Task: estimate the PBEsol result for TaP (space group Fm-3m).
Answer: bulk modulus B_0 199 GPa
Experimentally, TaP (I41md) has a bulk modulus of 225 GPa (synchrotron XRD in a diamond anvil cell).

Task: estimate the PBEsol result for rhombohedral Fe6IrSi (space group R-3m) (at the lattice parameters of Fe6IrGa).
Answer: bulk modulus B_0 188 GPa

Q: What does MACE-MPA-0 (machine-learned potential) give for trigonal CoRuF6 (space group P312)?
A: The bulk modulus B_0 is 52 GPa.

Task: estimate the PBEsol result for tetragonal Sc5Ru4In (space group P4/mmm).
Answer: bulk modulus B_0 123 GPa

Task: estimate the r2SCAN result for ZrCo2Al (space group Pm-3m) (remark: doubtful).
Answer: bulk modulus B_0 151 GPa

Q: What does HSE06 give for tetragonal ZrTl2Ga (space group I4/mmm)?
A: The bulk modulus B_0 is 82 GPa.

Q: What does PBEsol give for Sc3As2Se (space group P-3m1)?
A: The bulk modulus B_0 is 90 GPa.

Q: What does MACE-MPA-0 (machine-learned potential) give for rhombohedral CaLa2PbO6 (space group R-3)?
A: The bulk modulus B_0 is 84 GPa.

Q: What does HSE06 give for tetragonal TiNb2Sn (space group P42/mmc) (remark: doubtful: the cell is unstable against strain in DFT)?
A: The bulk modulus B_0 is 159 GPa.

Task: estimate the r2SCAN result for orthorhombic InSbO4 (space group Cmmm).
Answer: bulk modulus B_0 188 GPa

Task: estimate the SevenNet-l3i5 (machine-learned potential) result for monoclinic Pb2Sn3O8 (space group C2/m) (at the lattice parameters of Ca2Sn3O8).
Answer: bulk modulus B_0 140 GPa

Task: estimate the HSE06 result for Ti3NbRu2 (space group P4/mmm).
Answer: bulk modulus B_0 196 GPa

Q: What does MACE-MPA-0 (machine-learned potential) give for PbTe (space group Fm-3m) (on the lattice of InTe)?
A: The bulk modulus B_0 is 71 GPa.
Experimentally, unstrained PbTe (rock salt, Fm-3m) has a bulk modulus of 45.6 GPa (0 K, ultrasonic wave velocity in single crystal).

Q: What does PET-OMat-S (machine-learned potential) give for tetragonal MnPt7 (space group I4/mmm)?
A: The bulk modulus B_0 is 193 GPa.

Task: estimate the PET-MAD-S 1.6+D3(BJ) (machine-learned potential) result for hexagonal In2TeSe (space group P-6m2) (ordered P-6m2 structure with 0% unlike-atom pairs).
Answer: bulk modulus B_0 27 GPa

Q: What does SevenNet-l3i5 (machine-learned potential) give for rhombohedral Mg4ZnSeTe4 (space group R3m)?
A: The bulk modulus B_0 is 36 GPa.

Task: estimate the r2SCAN result for rhombohedral K2CdSnI6 (space group R3).
Answer: bulk modulus B_0 19 GPa

Q: What does PBEsol give for hexagonal Hf2CS (space group P63/mmc) (at the lattice parameters of Hf2CSe)?
A: The bulk modulus B_0 is 142 GPa.

Task: estimate the PBEsol result for rhombohedral La4Sn3 (space group R-3).
Answer: bulk modulus B_0 47 GPa

Task: estimate the PBEsol result for orthorhombic TiNi5 (space group Cmmm).
Answer: bulk modulus B_0 220 GPa

Q: What does PET-MAD-S 1.6 (machine-learned potential) give for Zn2Sn2AsP2Sb (space group P1)?
A: The bulk modulus B_0 is 59 GPa.

Q: What does PBEsol give for trigonal RbHgTlCl6 (space group P312) (at the lattice parameters of CsHgTlCl6)?
A: The bulk modulus B_0 is 11 GPa.

Q: What does PBEsol give for Al2Zr2Se3S3 (space group Pm)?
A: The bulk modulus B_0 is 55 GPa.

Task: estimate the PET-OMat-S (machine-learned potential) result for tetragonal Fe2Ru9Zn (space group P4/mmm).
Answer: bulk modulus B_0 231 GPa